Relaxed structures from a DFT study of Fe on Bi's site in SrBi2Ta2O9 (Cmc21)

They can include metastable forms and reference structures, such as a clean host or a free molecule. Learned potentials proposed many of the starting structures, and made any amorphous part.

A periodic cell (Bi15FeO72Sr8Ta16, charge +4, net moment 3 μB), relaxed in HSE06 with forces of up to 0.16 eV/Å left:
112
Lattice="0 0 -11.1166 0 11.1055 -5.5583 12.5713 -2.7764 0" pbc="T T T"
Bi 7.864 9.076 -16.411
O 1.648 8.344 -15.453
O 10.681 8.404 -15.496
O 6.343 8.367 -15.167
O 3.929 7.347 -14.185
O 8.637 4.445 -14.062
O 0.023 6.696 -14.058
Ta 10.506 4.17 -13.984
Ta 2.052 6.957 -14.019
Sr 0.012 9.758 -14.014
Bi 4.931 4.007 -13.434
Bi 7.525 6.697 -13.424
Bi 4.967 9.486 -13.335
O 10.515 2.706 -12.739
O 1.7 2.752 -12.671
O 2.203 5.489 -12.738
O 10.889 5.527 -12.654
O 1.709 8.304 -12.672
O 10.52 8.274 -12.732
O 6.259 5.376 -12.275
O 6.234 8.107 -12.325
O 5.989 2.542 -12.147
O 8.639 1.087 -11.399
O 3.961 9.286 -11.399
O 0.04 4.444 -11.332
O 8.658 6.526 -11.308
Ta 2.082 9.735 -11.256
O 0.063 10 -11.344
Sr 0.001 1.359 -11.244
Ta 10.46 1.36 -11.243
O 3.91 3.663 -11.241
Ta 1.986 4.172 -11.232
Sr 0.002 6.967 -11.241
Ta 10.488 6.954 -11.243
O 5.439 0.352 -10.847
Bi 5.045 7.034 -10.763
Bi 7.633 4.343 -10.652
Fe 4.982 2.289 -10.595
O 2.014 -0.002 -9.978
O 10.499 2.842 -9.97
O 2.122 5.62 -9.95
O 10.897 0.037 -9.872
O 1.621 2.823 -9.898
O 10.93 5.612 -9.882
O 1.744 8.379 -9.89
O 10.45 8.396 -9.94
O 6.249 8.377 -9.553
O 6.291 2.958 -9.514
O 6.341 5.68 -9.547
O 3.985 1.802 -9.198
O 8.619 -1.236 -8.704
O 8.654 4.546 -8.65
Ta 10.438 -1.375 -8.477
Ta 2.094 1.391 -8.538
Ta 10.503 4.168 -8.494
O 0.005 6.718 -8.534
Ta 2.033 6.948 -8.457
O 3.931 7.366 -8.469
Sr 0.001 9.744 -8.478
O 0.144 1.202 -8.431
Sr 0.007 4.148 -8.431
Bi 7.563 6.729 -8.027
Bi 4.844 9.249 -7.934
Bi 5.117 4.061 -7.768
Bi 7.576 1.249 -7.651
O 2.311 -0.044 -7.233
O 10.483 2.74 -7.194
O 2.094 5.507 -7.172
O 10.502 8.319 -7.165
O 10.795 -0.034 -7.121
O 1.959 2.747 -7.141
O 10.753 5.535 -7.086
O 1.631 8.293 -7.123
O 6.407 5.449 -6.772
O 6.335 8.218 -6.822
O 6.291 -0.155 -6.748
O 6.334 2.684 -6.658
O 8.623 1.124 -5.802
O 12.567 1.556 -5.824
O 12.552 7.144 -5.813
O 3.876 9.149 -5.845
Sr 0.02 1.425 -5.714
Ta 10.548 1.397 -5.681
O 4.025 3.907 -5.68
Ta 2.165 4.146 -5.679
Sr 0.004 6.899 -5.677
Ta 10.58 6.916 -5.679
Ta 2.079 9.669 -5.694
O 8.623 7.02 -5.574
Bi 7.514 4.284 -4.978
Bi 4.956 7.054 -5.043
Bi 7.52 -1.204 -4.943
Bi 4.984 1.529 -4.939
O 2.158 0.07 -4.421
O 1.711 2.813 -4.353
O 10.539 2.834 -4.399
O 2.066 5.605 -4.401
O 10.84 0.041 -4.332
O 10.846 5.574 -4.32
O 6.235 5.602 -3.901
O 6.279 0.127 -3.817
O 6.291 2.88 -3.823
O 0.01 1.174 -3.016
O 3.911 1.804 -3.025
Ta 10.49 -1.357 -2.892
O 8.623 -0.933 -2.912
Ta 2.052 1.394 -2.892
Sr 0.011 4.172 -2.919
Bi 7.505 1.31 -2.213
O 2.091 -0.077 -1.639
O 10.918 -0.02 -1.532
O 6.2 -0.079 -0.661

A periodic cell (Bi15FeO72Sr8Ta16, charge +3, net moment 4 μB), relaxed in HSE06 with forces of up to 0.21 eV/Å left:
112
Lattice="0 0 -11.1166 0 11.1055 -5.5583 12.5713 -2.7764 0" pbc="T T T"
Bi 7.641 9.361 -16.571
O 10.578 8.385 -15.488
O 1.675 8.34 -15.438
O 6.25 8.53 -15.208
O 3.926 7.35 -14.16
O 8.665 4.535 -14.104
O 0.021 6.678 -14.051
Ta 10.509 4.157 -13.995
Ta 2.071 6.947 -14.004
Sr 12.562 6.935 -14.03
Bi 7.523 6.733 -13.469
Bi 4.969 3.901 -13.382
Bi 4.956 9.473 -13.4
O 1.728 2.741 -12.66
O 10.485 2.699 -12.721
O 2.205 5.472 -12.724
O 10.898 5.51 -12.655
O 1.699 8.294 -12.659
O 10.441 8.273 -12.739
O 6.356 5.305 -12.349
O 6.226 8.129 -12.343
O 5.924 2.412 -12.076
O 3.944 9.296 -11.369
O 0.025 9.996 -11.369
Sr 12.562 -1.432 -11.259
O 8.68 0.948 -11.328
O 0.054 4.419 -11.327
O 8.67 6.48 -11.313
Ta 10.526 6.954 -11.256
Ta 10.485 1.352 -11.228
O 3.929 3.635 -11.15
Ta 2.02 4.158 -11.217
Sr 0.011 6.943 -11.228
Ta 2.095 9.718 -11.247
Bi 7.696 4.482 -10.73
Bi 5.021 7.108 -10.642
Fe 5 2.26 -10.494
O 5.418 0.633 -10.141
O 2.062 0.018 -9.964
O 10.499 2.817 -9.957
O 10.942 0.011 -9.866
O 1.616 2.806 -9.875
O 2.117 5.605 -9.95
O 10.928 5.602 -9.892
O 1.719 8.375 -9.887
O 10.468 8.384 -9.945
O 6.209 3.04 -9.581
O 6.389 5.716 -9.578
O 6.259 8.46 -9.545
O 3.975 1.933 -9.08
O 8.597 -1.036 -8.621
O 8.675 4.574 -8.611
O 0.008 6.711 -8.559
Ta 10.379 -1.354 -8.479
Ta 1.996 1.365 -8.504
Ta 10.534 4.18 -8.476
Ta 2.087 6.96 -8.454
O 3.943 7.322 -8.53
Sr 0.009 9.733 -8.451
O 0.111 1.133 -8.432
Sr 0.008 4.181 -8.436
Bi 7.621 6.677 -7.957
Bi 7.541 1.231 -7.762
Bi 4.981 9.482 -7.85
Bi 5.025 4.106 -7.715
O 2.285 -0.055 -7.217
O 10.517 2.738 -7.189
O 2.088 5.501 -7.173
O 10.488 8.303 -7.16
O 10.861 -0.047 -7.118
O 1.89 2.732 -7.121
O 10.852 5.528 -7.096
O 1.656 8.279 -7.11
O 6.286 -0.16 -6.807
O 6.368 5.431 -6.762
O 6.315 8.126 -6.772
O 6.271 2.665 -6.734
O 8.634 1.106 -5.918
O 0.003 4.348 -5.807
O 3.892 9.206 -5.842
O 0.006 9.932 -5.783
Sr 0.006 1.411 -5.685
Ta 10.527 1.387 -5.697
O 3.985 3.929 -5.727
Ta 2.11 4.159 -5.671
O 8.643 6.706 -5.726
Sr 0.006 6.916 -5.677
Ta 10.52 6.914 -5.665
Ta 2.076 9.679 -5.684
Bi 7.503 -1.223 -5.061
Bi 4.952 7.098 -5.087
Bi 5.022 1.553 -4.997
Bi 7.535 4.337 -4.991
O 2.105 0.06 -4.417
O 10.513 2.814 -4.396
O 2.061 5.601 -4.386
O 10.845 0.035 -4.343
O 1.714 2.808 -4.339
O 10.889 5.563 -4.318
O 6.297 0.135 -3.959
O 6.285 5.717 -3.951
O 6.235 2.946 -3.864
O 8.649 -0.94 -2.954
O 0.007 1.172 -2.997
O 3.922 1.752 -3.035
Ta 10.499 -1.369 -2.896
Ta 2.071 1.385 -2.891
Sr 0.012 4.161 -2.905
Bi 7.508 1.078 -2.126
O 2.093 -0.081 -1.636
O 10.925 -0.029 -1.538
O 6.438 -0.41 -1.132

A periodic cell (Bi15FeO72Sr8Ta16, charge +2, net moment 3 μB), relaxed in HSE06 with forces of up to 0.31 eV/Å left:
112
Lattice="0 0 -11.1166 0 11.1055 -5.5583 12.5713 -2.7764 0" pbc="T T T"
O 10.523 8.363 -15.487
O 1.691 8.32 -15.441
O 6.143 8.629 -15.13
O 8.675 4.552 -14.129
O 3.913 7.367 -14.103
Ta 10.516 4.167 -14.015
O 0.033 6.66 -14.042
Ta 2.084 6.919 -13.986
Sr 0.017 9.727 -14.033
Bi 7.493 6.748 -13.472
Bi 4.887 9.485 -13.425
Bi 4.957 3.794 -13.265
O 1.709 2.721 -12.664
O 10.504 2.703 -12.731
O 2.249 5.435 -12.711
O 10.902 5.51 -12.66
O 10.428 8.276 -12.731
O 1.684 8.272 -12.644
O 6.347 5.314 -12.341
O 6.214 8.169 -12.339
O 5.993 2.365 -11.985
O 8.68 0.961 -11.4
O 0.008 9.985 -11.353
Ta 10.487 1.356 -11.252
O 0.07 4.4 -11.33
O 8.67 6.477 -11.306
Ta 10.532 6.941 -11.259
O 3.924 9.284 -11.312
Sr 12.559 -1.445 -11.241
Ta 2.053 4.097 -11.206
Sr 0.001 6.913 -11.232
Ta 2.085 9.702 -11.247
O 3.918 3.41 -11.102
Bi 7.336 -1.052 -10.778
Bi 7.692 4.531 -10.686
Bi 5.011 7.115 -10.65
Fe 5.162 2.063 -10.381
O 2.008 -0.01 -9.959
O 10.498 2.8 -9.96
O 2.156 5.556 -9.952
O 10.927 0.005 -9.887
O 6.024 0.574 -9.911
O 1.579 2.779 -9.87
O 10.925 5.581 -9.897
O 1.692 8.35 -9.884
O 10.461 8.368 -9.944
O 6.257 8.493 -9.575
O 6.195 3.075 -9.503
O 6.382 5.753 -9.549
O 3.947 1.779 -9.042
O 8.635 -0.93 -8.559
O 8.688 4.565 -8.595
O 0.026 6.668 -8.569
O 3.935 7.285 -8.571
Ta 10.423 -1.356 -8.479
Ta 2.075 1.374 -8.519
Ta 10.525 4.175 -8.471
Ta 2.076 6.935 -8.468
Sr 0.007 9.718 -8.453
O 0.088 1.133 -8.449
Sr 0.006 4.154 -8.445
Bi 7.556 6.798 -7.86
Bi 4.945 9.486 -7.947
Bi 7.509 1.264 -7.807
Bi 4.963 4.122 -7.707
O 2.242 -0.079 -7.206
O 10.522 2.724 -7.184
O 2.118 5.479 -7.176
O 10.43 8.282 -7.168
O 10.898 -0.046 -7.112
O 1.886 2.712 -7.116
O 10.899 5.507 -7.108
O 1.678 8.256 -7.107
O 6.288 -0.163 -6.863
O 6.241 8.2 -6.768
O 6.218 2.669 -6.731
O 6.297 5.464 -6.749
O 8.647 1.066 -5.905
O 0.033 4.361 -5.803
O 8.668 6.499 -5.762
O 12.553 7.143 -5.793
O 3.9 9.308 -5.843
Sr 0.025 1.396 -5.715
Ta 10.511 1.372 -5.705
O 3.973 3.896 -5.719
Ta 2.083 4.154 -5.665
Sr 0.008 6.912 -5.673
Ta 10.507 6.915 -5.677
Ta 2.068 9.668 -5.684
Bi 7.491 -1.228 -5.214
Bi 4.977 7.196 -5.115
Bi 4.993 1.615 -5.04
Bi 7.54 4.41 -5.02
O 2.083 0.043 -4.409
O 10.89 0.028 -4.353
O 10.517 2.805 -4.397
O 2.076 5.586 -4.372
O 1.711 2.79 -4.334
O 10.918 5.557 -4.319
O 6.347 0.182 -4.103
O 6.311 5.798 -3.988
O 6.215 2.934 -3.827
O 12.56 -1.63 -2.99
O 8.677 -0.873 -3.037
O 3.912 1.724 -3.002
Ta 10.503 -1.375 -2.911
Ta 2.061 1.364 -2.893
Sr 0.011 4.149 -2.898
Bi 7.57 1.085 -2.409
O 2.056 -0.093 -1.637
O 10.93 -0.043 -1.547
O 6.346 -0.276 -1.431

A periodic cell (Bi15FeO72Sr8Ta16, charge +1, net moment 4 μB), relaxed in HSE06 with forces of up to 0.26 eV/Å left:
112
Lattice="0 0 -11.1166 0 11.1055 -5.5583 12.5713 -2.7764 0" pbc="T T T"
O 10.535 8.362 -15.493
O 1.68 8.317 -15.441
O 6.155 8.596 -15.134
O 8.674 4.539 -14.13
O 3.91 7.352 -14.116
Ta 10.512 4.164 -14.017
O 0.031 6.656 -14.037
Ta 2.085 6.916 -13.993
Sr 0.012 9.726 -14.024
Bi 7.492 6.722 -13.439
Bi 4.905 9.499 -13.446
Bi 4.961 3.813 -13.285
O 1.695 2.72 -12.661
O 10.505 2.701 -12.731
O 2.246 5.432 -12.711
O 10.896 5.509 -12.66
O 10.446 8.274 -12.738
O 1.687 8.267 -12.647
O 6.215 8.176 -12.352
O 6.32 5.317 -12.319
O 6.029 2.4 -12.008
O 8.679 0.978 -11.39
O 0.022 9.986 -11.36
Ta 10.489 1.358 -11.252
O 0.063 4.405 -11.328
O 8.666 6.521 -11.313
Ta 10.502 6.936 -11.257
O 3.92 9.291 -11.328
Sr 12.556 -1.446 -11.243
Ta 2.048 4.098 -11.211
Sr -0.001 6.919 -11.236
Ta 2.077 9.702 -11.248
O 3.912 3.414 -11.121
Bi 7.35 -1.049 -10.743
Bi 5.024 7.151 -10.669
Bi 7.622 4.44 -10.602
Fe 5.129 2.033 -10.408
O 2 -0.014 -9.961
O 10.488 2.804 -9.96
O 2.156 5.553 -9.952
O 10.926 0.007 -9.886
O 1.584 2.78 -9.87
O 10.932 5.584 -9.897
O 1.693 8.347 -9.885
O 10.472 8.372 -9.945
O 6.116 0.508 -9.828
O 6.253 8.527 -9.583
O 6.364 5.788 -9.531
O 6.298 3.116 -9.381
O 3.947 1.744 -9.036
O 8.634 -0.961 -8.576
O 8.702 4.589 -8.583
O 0.025 6.661 -8.576
O 3.928 7.293 -8.574
Ta 10.423 -1.362 -8.479
O 0.085 1.135 -8.453
Ta 2.074 1.368 -8.518
Ta 10.533 4.175 -8.47
Ta 2.081 6.931 -8.466
Sr 0.006 9.723 -8.459
Sr 0.008 4.148 -8.429
Bi 4.957 9.494 -7.951
Bi 7.431 1.303 -7.904
Bi 7.569 6.821 -7.874
Bi 5.038 4.133 -7.816
O 2.241 -0.079 -7.21
O 10.517 2.723 -7.183
O 2.111 5.482 -7.172
O 10.43 8.276 -7.172
O 10.889 -0.051 -7.112
O 1.885 2.706 -7.118
O 10.913 5.502 -7.104
O 1.67 8.253 -7.108
O 6.266 -0.142 -6.875
O 6.346 5.447 -6.774
O 6.221 8.178 -6.791
O 6.202 2.665 -6.719
O 8.647 1.048 -5.866
O 0.032 4.348 -5.803
O 8.676 6.5 -5.766
O 12.555 7.147 -5.8
O 3.895 9.297 -5.828
Sr 0.017 1.397 -5.71
Ta 10.487 1.367 -5.706
O 3.968 3.873 -5.692
Ta 2.108 4.146 -5.669
Sr 0.009 6.89 -5.671
Ta 10.512 6.914 -5.681
Ta 2.067 9.663 -5.687
Bi 7.5 -1.159 -5.22
Bi 4.979 1.648 -5.062
Bi 4.989 7.179 -5.121
Bi 7.538 4.4 -5.038
O 2.091 0.041 -4.406
O 10.521 2.808 -4.397
O 2.071 5.583 -4.372
O 10.893 0.024 -4.346
O 1.706 2.783 -4.331
O 10.921 5.557 -4.317
O 6.331 0.204 -4.093
O 6.312 5.774 -3.995
O 6.217 2.939 -3.833
O 12.562 -1.634 -2.983
O 8.672 -0.88 -3.042
O 3.907 1.736 -2.989
Ta 10.491 -1.373 -2.915
Ta 2.061 1.367 -2.894
Sr 0.007 4.148 -2.914
Bi 7.522 1.12 -2.378
O 2.063 -0.095 -1.635
O 10.926 -0.046 -1.543
O 6.327 -0.268 -1.403

A periodic cell (Bi15FeO72Sr8Ta16, net moment 5 μB), relaxed in HSE06:
112
Lattice="0 0 -11.1166 0 11.1055 -5.5583 12.5713 -2.7764 0" pbc="T T T"
O 10.502 8.373 -15.509
O 1.663 8.328 -15.445
O 6.208 8.538 -15.116
O 8.659 4.534 -14.132
O 0.012 6.666 -14.06
O 3.903 7.354 -14.127
Ta 10.5 4.171 -14.02
Ta 2.078 6.931 -14.008
Sr 0.011 9.739 -14.027
Bi 7.484 6.745 -13.466
Bi 4.966 9.53 -13.452
Bi 4.956 3.849 -13.297
O 1.673 2.728 -12.662
O 10.469 2.705 -12.746
O 2.169 5.46 -12.723
O 10.893 5.505 -12.657
O 1.677 8.278 -12.656
O 10.447 8.26 -12.745
O 6.218 8.173 -12.354
O 6.312 5.365 -12.32
O 6.088 2.454 -12.151
O 8.66 0.991 -11.374
O 3.918 9.31 -11.353
O 0.018 9.982 -11.363
O 0.001 4.41 -11.343
O 8.664 6.53 -11.304
Ta 10.503 6.933 -11.253
Ta 2.078 9.709 -11.257
Sr 12.55 -1.428 -11.238
Ta 10.498 1.37 -11.248
O 3.896 3.592 -11.218
Ta 2.077 4.113 -11.226
Sr 0.007 6.916 -11.24
Bi 7.464 -1.107 -10.695
Bi 5.03 7.141 -10.679
Bi 7.628 4.45 -10.634
Fe 5.271 1.896 -10.384
O 1.986 -0.002 -9.958
O 10.467 2.823 -9.964
O 2.098 5.573 -9.954
O 10.502 8.373 -9.96
O 10.9 0.023 -9.883
O 1.586 2.792 -9.883
O 10.935 5.584 -9.894
O 1.687 8.355 -9.889
O 6.242 0.339 -9.693
O 6.243 8.506 -9.566
O 6.35 5.763 -9.547
O 6.354 3.058 -9.411
O 3.921 1.726 -8.95
O 8.653 -0.963 -8.56
O 8.697 4.618 -8.593
O 0.003 6.67 -8.56
O 3.918 7.289 -8.576
Ta 10.471 -1.373 -8.468
O 0.021 1.144 -8.484
Ta 2.108 1.389 -8.525
Ta 10.522 4.176 -8.467
Ta 2.081 6.939 -8.472
Sr 0.002 9.726 -8.461
Sr 0.006 4.152 -8.441
Bi 7.506 1.235 -7.898
Bi 7.561 6.805 -7.88
Bi 5.003 9.523 -7.917
Bi 5.061 4.074 -7.844
O 2.191 -0.062 -7.206
O 10.479 2.714 -7.188
O 2.096 5.489 -7.177
O 10.452 8.262 -7.185
O 10.885 -0.045 -7.096
O 1.812 2.719 -7.124
O 10.906 5.498 -7.097
O 1.666 8.267 -7.109
O 6.288 -0.138 -6.826
O 6.338 5.423 -6.783
O 6.221 8.166 -6.784
O 6.221 2.64 -6.739
O 8.649 1.021 -5.806
O 0.016 4.372 -5.797
O 8.663 6.523 -5.788
O 12.55 7.159 -5.798
O 3.896 9.307 -5.795
Sr 0.02 1.391 -5.711
Ta 10.49 1.369 -5.692
O 3.952 3.849 -5.745
Ta 2.1 4.148 -5.681
Sr 0.003 6.903 -5.673
Ta 10.498 6.919 -5.685
Ta 2.063 9.675 -5.69
Bi 7.526 -1.168 -5.134
Bi 5.008 1.612 -5.08
Bi 7.525 4.36 -5.057
Bi 5.003 7.167 -5.117
O 2.091 0.043 -4.404
O 10.51 2.824 -4.405
O 2.077 5.591 -4.385
O 10.899 0.029 -4.331
O 1.691 2.794 -4.334
O 10.907 5.572 -4.317
O 6.301 0.172 -4.03
O 6.322 5.754 -4.004
O 6.232 2.928 -3.903
O 8.659 -0.987 -3.059
O -0.001 1.136 -2.986
O 3.901 1.754 -3
Ta 10.483 -1.377 -2.914
Ta 2.059 1.378 -2.898
Sr 0.001 4.157 -2.901
Bi 7.471 1.214 -2.291
O 2.08 -0.085 -1.629
O 10.895 -0.053 -1.544
O 6.341 -0.252 -1.309

A periodic cell (Bi15FeO72Sr8Ta16, charge -1, net moment 2 μB), relaxed in HSE06:
112
Lattice="0 0 -11.1166 0 11.1055 -5.5583 12.5713 -2.7764 0" pbc="T T T"
O 10.516 8.36 -15.507
O 1.659 8.325 -15.44
O 6.196 8.537 -15.127
O 8.664 4.528 -14.141
O 3.903 7.336 -14.145
Ta 10.502 4.168 -14.02
O 0.016 6.667 -14.041
Ta 2.082 6.926 -14.006
Sr 0.014 9.744 -14.017
Bi 7.492 6.746 -13.455
Bi 4.988 9.563 -13.482
Bi 4.971 3.861 -13.333
O 1.671 2.727 -12.654
O 10.473 2.708 -12.734
O 2.18 5.459 -12.712
O 10.894 5.505 -12.652
O 10.455 8.256 -12.738
O 1.689 8.273 -12.649
O 6.22 8.187 -12.375
O 6.306 5.382 -12.324
O 6.149 2.526 -12.196
O 8.657 1.014 -11.354
O 0.025 9.975 -11.357
O 0.009 4.409 -11.336
O 8.665 6.561 -11.315
O 3.922 9.308 -11.338
Ta 2.082 9.707 -11.252
Sr 12.554 -1.431 -11.228
Ta 10.497 1.367 -11.245
O 3.898 3.575 -11.215
Ta 2.08 4.11 -11.221
Sr 0.007 6.914 -11.237
Ta 10.497 6.926 -11.248
Bi 7.453 -1.085 -10.683
Bi 5.034 7.178 -10.698
Bi 7.592 4.386 -10.627
Fe 5.102 1.947 -10.479
O 10.476 2.814 -9.953
O 10.52 8.366 -9.952
O 1.983 -0.006 -9.947
O 10.899 0.02 -9.879
O 1.593 2.788 -9.873
O 2.11 5.567 -9.945
O 10.938 5.577 -9.89
O 1.682 8.347 -9.883
O 6.241 0.309 -9.635
O 6.332 5.75 -9.551
O 6.252 8.514 -9.572
O 6.421 3.05 -9.352
O 3.915 1.712 -8.864
O 8.653 -1.01 -8.578
O 8.707 4.619 -8.593
O 0.007 6.657 -8.555
O 3.915 7.298 -8.583
Ta 10.469 -1.382 -8.464
O 0.007 1.147 -8.47
Ta 2.126 1.388 -8.508
Ta 10.522 4.169 -8.461
Ta 2.084 6.935 -8.467
Sr 0.006 9.725 -8.46
Sr 0.002 4.14 -8.426
Bi 7.415 1.282 -8.036
Bi 5.084 4.06 -7.933
Bi 7.552 6.805 -7.905
Bi 5.021 9.533 -7.937
O 2.184 -0.071 -7.19
O 10.467 2.715 -7.171
O 2.102 5.492 -7.165
O 10.452 8.258 -7.18
O 10.856 -0.047 -7.087
O 1.799 2.717 -7.107
O 10.919 5.492 -7.094
O 1.667 8.265 -7.104
O 6.268 -0.113 -6.839
O 6.197 2.635 -6.756
O 6.35 5.405 -6.814
O 6.214 8.155 -6.803
O 0.018 4.364 -5.796
O 8.672 6.511 -5.797
O 12.555 7.159 -5.804
O 3.895 9.296 -5.79
O 8.652 1.005 -5.69
Sr 0.017 1.388 -5.71
Ta 10.468 1.361 -5.684
O 3.943 3.832 -5.714
Ta 2.105 4.139 -5.679
Sr 0.008 6.887 -5.67
Ta 10.504 6.916 -5.688
Ta 2.068 9.675 -5.685
Bi 7.537 -1.094 -5.164
Bi 4.997 1.631 -5.114
Bi 7.524 4.371 -5.089
Bi 5.004 7.164 -5.128
O 2.098 0.037 -4.39
O 10.535 2.822 -4.391
O 2.062 5.585 -4.375
O 10.927 0.02 -4.319
O 1.685 2.786 -4.323
O 10.917 5.569 -4.314
O 6.284 0.187 -4.03
O 6.33 5.755 -4.022
O 6.225 2.939 -3.929
O 8.671 -1.005 -3.078
O 0.009 1.126 -2.965
O 3.903 1.768 -2.994
Ta 10.485 -1.379 -2.915
Ta 2.064 1.378 -2.893
Sr 0.003 4.159 -2.904
Bi 7.454 1.249 -2.299
O 2.094 -0.084 -1.618
O 10.892 -0.054 -1.536
O 6.345 -0.239 -1.321

A periodic cell (Bi15FeO72Sr8Ta16, charge -1, net moment 4 μB), relaxed in HSE06 with forces of up to 0.13 eV/Å left:
112
Lattice="0 0 -11.1166 0 11.1055 -5.5583 12.5713 -2.7764 0" pbc="T T T"
O 10.516 8.36 -15.505
O 1.654 8.331 -15.443
O 6.213 8.514 -15.131
O 3.903 7.328 -14.153
O 8.661 4.526 -14.146
Ta 10.499 4.168 -14.02
O 0.007 6.677 -14.047
Ta 2.08 6.935 -14.012
Sr 0.012 9.741 -14.016
Bi 7.495 6.75 -13.462
Bi 5.016 9.582 -13.495
Bi 4.97 3.892 -13.352
O 1.662 2.73 -12.655
O 10.464 2.71 -12.733
O 2.145 5.472 -12.719
O 10.888 5.507 -12.652
O 1.69 8.28 -12.653
O 10.462 8.255 -12.733
O 6.228 8.195 -12.377
O 6.305 5.395 -12.33
O 6.137 2.537 -12.224
O 0.024 9.971 -11.355
O 8.648 1.013 -11.341
O 12.564 1.634 -11.335
O 3.891 3.653 -11.276
O 8.664 6.554 -11.308
O 3.922 9.312 -11.341
Ta 2.085 9.708 -11.252
Sr 12.554 -1.426 -11.231
Ta 10.489 1.368 -11.243
Ta 2.073 4.122 -11.23
Sr 0.007 6.917 -11.24
Ta 10.498 6.924 -11.244
Bi 7.481 -1.117 -10.683
Bi 5.032 7.18 -10.707
Bi 7.599 4.394 -10.626
Fe 5.139 1.898 -10.495
O 1.991 0 -9.949
O 10.89 0.021 -9.876
O 1.606 2.792 -9.877
O 10.469 2.816 -9.949
O 2.091 5.575 -9.946
O 10.939 5.577 -9.889
O 1.68 8.35 -9.884
O 10.523 8.365 -9.949
O 6.274 0.235 -9.588
O 6.318 5.727 -9.554
O 6.254 8.504 -9.568
O 6.449 3.011 -9.35
O 3.921 1.724 -8.835
O 8.654 -1.035 -8.575
O 8.706 4.623 -8.607
O 3.912 7.298 -8.585
Ta 10.475 -1.386 -8.461
O 0.007 1.15 -8.478
Ta 2.122 1.391 -8.507
Ta 10.523 4.17 -8.46
O -0.001 6.661 -8.548
Ta 2.084 6.939 -8.468
Sr 0.005 9.729 -8.461
Sr 0 4.143 -8.429
Bi 7.441 1.275 -8.03
Bi 5.098 4.043 -7.94
Bi 7.551 6.801 -7.906
Bi 5.027 9.536 -7.933
O 2.17 -0.063 -7.189
O 10.456 2.715 -7.168
O 2.098 5.494 -7.167
O 10.456 8.261 -7.179
O 10.851 -0.045 -7.085
O 1.783 2.72 -7.11
O 10.913 5.494 -7.094
O 1.665 8.269 -7.105
O 6.275 -0.108 -6.815
O 6.349 5.402 -6.814
O 6.223 8.159 -6.798
O 6.215 2.63 -6.75
O 0.013 4.367 -5.794
O 8.668 6.525 -5.804
O 12.556 7.163 -5.803
O 3.893 9.293 -5.782
O 8.655 0.997 -5.659
Sr 0.017 1.385 -5.704
Ta 10.471 1.361 -5.678
O 3.939 3.823 -5.723
Ta 2.101 4.14 -5.682
Sr 0.004 6.889 -5.67
Ta 10.503 6.918 -5.688
Ta 2.068 9.678 -5.688
Bi 7.544 -1.098 -5.158
Bi 5.002 1.628 -5.123
Bi 7.531 4.362 -5.093
Bi 5.001 7.155 -5.129
O 2.095 0.038 -4.39
O 10.536 2.822 -4.388
O 2.056 5.587 -4.38
O 10.93 0.019 -4.315
O 1.681 2.788 -4.326
O 10.908 5.572 -4.315
O 6.281 0.173 -4.013
O 6.328 5.741 -4.022
O 6.235 2.933 -3.941
O 8.669 -1.011 -3.07
O 0.009 1.129 -2.961
O 3.899 1.779 -2.998
Ta 10.486 -1.377 -2.913
Ta 2.067 1.385 -2.894
Sr 0.001 4.164 -2.903
Bi 7.452 1.242 -2.297
O 2.098 -0.079 -1.617
O 10.882 -0.052 -1.533
O 6.329 -0.225 -1.288
